DFT results

Ge$_{7}$Sn (space group P3m1), P$_{\mathrm{Sn}}$ defect, 1 of 4 replaced by LAK (remark: doubtful: it includes the strain energy of another functional's geometry) -> substitution energy E$_{sub}$ 0.29 eV
Ta$_{2}$NbSb (space group Ama2) by WC (remark: doubtful: it includes the strain energy of another functional's geometry) -> formation energy per atom -0.19 eV per atom
W2Ge3 (space group I4/mmm) by GGA-PBEsol -> lattice constant a 3.233 Å, c 14.30 Å
(11$\bar{2}$0)-oriented LiInS$_{2}$ surface (space group R3m), d$_{slab}$ = 7.5 Å by MACE-MPA-0 (machine-learned potential) -> surface energy γ 0.31 J/m²
(110)-oriented face-centered cubic Co surface, d$_{slab}$ = 7.5 Å by SevenNet-l3i5 (machine-learned potential) -> surface energy γ 2.27 J/m²; vs lab value: Co (Fm-3m): mean surface energy = 2.282 J/m² (high temperature, near melting point)
AlIn$_{4}$GaSe$_{6}$, 2D slab by PBE+D3 (remark: doubtful) -> valence band maximum below the vacuum level 5.87 eV
(11$\bar{2}$0)-oriented delta-WN surface, d$_{slab}$ = 8.6 Å by GGA-PBE -> work function 4.48 eV; vs lab value: WN (phase not stated): work function = 5 eV (capacitor top electrode material)
(110)-oriented CoPt$_{2}$Cu surface (space group Pmmm), d$_{slab}$ = 6.5 Å by GGA-PBEsol -> average nearest-neighbor distance 2.576 Å, film thickness (nucleus to nucleus) 4.392 Å, minimum nearest-neighbour distance 2.556 Å
Bi$_{3}$Sb$_{3}$Se$_{3}$Te$_{2}$S$_{4}$, 2D slab by PET-OMat-S (machine-learned potential) (remark: doubtful: the cell and its end members may not have kept one structure) -> mixing enthalpy ΔH$_{mix}$ with respect to BiSbSeTe$_{2}$ and BiSbSeS$_{2}$ in the same 2D structure -0.345 meV atom⁻¹
GaAlO$_{3}$ (space group R3c) by DFT-LDA -> theoretical E$_{g}$ (direct) 3.950 eV; vs lab value: GaAlO3 (alloy, R-3c): band gap = 6.45 eV (film, XPS energy-loss onset)
(010)-oriented CrTiZrN$_{3}$ surface (space group Imm2), d$_{slab}$ = 4.4 Å by GGA-PBE -> work function 3.17 eV
ZrRuN2 (space group R-3m) by GGA-PBEsol -> theoretical bandgap energy 0.42 eV